1. ScLa3 in #44: PBEsol volume 31.6 Å³ per atom
2. Al6SiGe in P-6m2: PBE formation energy 0.12 eV per atom
3. SbGaSe2Te in #8, two-dimensional structure, 1-layer: rev-vdW-DF2 density of states within about 0.2 eV of the Fermi level 0.148 states/eV per atom
4. anhydrite (CaSO4) in #63, Y substitutional on Ca, with 16.7% yttrium: PBEsol lattice constant a 7.013 Å, lattice constant b 6.183 Å, lattice constant c 7.024 Å, mean distance from the doped site to its 8 nearest neighbours 2.447 Å, change in volume per atom 0.566 %
5. SiO2 (110) in #82, 6.3 Å thick film: PBE0@PBE calculated smallest direct gap 6.095 eV [experimental value: bulk SiO2 (P42/mnm): optical gap 8.75 eV (single crystal, 290 K, optical absorption threshold)]
6. Sn2BiLiO6 in #146, Zn substitutional on Bi, 1 of 4 replaced: PBE lattice constant a 5.469 Å, lattice constant c 15.45 Å, mean distance from the doped site to its 3 nearest neighbours 2.026 Å, change in volume per atom -5.323 %
7. SnMgO3 in #8: MACE-MPA-0 (machine-learned potential) volume 11.6 Å³ per atom
8. Ga2SbAs in P4mm: PBE+D3(BJ) (remark: doubtful) density of states within about 0.2 eV of the Fermi level 0.244 states/eV per atom, mean Fermi velocity 5.283 10⁵ m/s
9. Fe4Ni in I4/m, (110) surface, 9.0 Å film: PET-OMat-S (machine-learned potential) surface energy 2.55 J/m²
10. SnZnNa2O4 in #12: PBEsol shortest distance between two atoms 2.058 Å
11. Sn4Se5S3 in Cm, sheet, 2 layers: r2SCAN+D3(BJ) calculated band gap 1.11 eV
12. CaF2 in Fm-3m, Cl substituting for F, 1 in 16: SevenNet-l3i5 (machine-learned potential) substitution energy 3.56 eV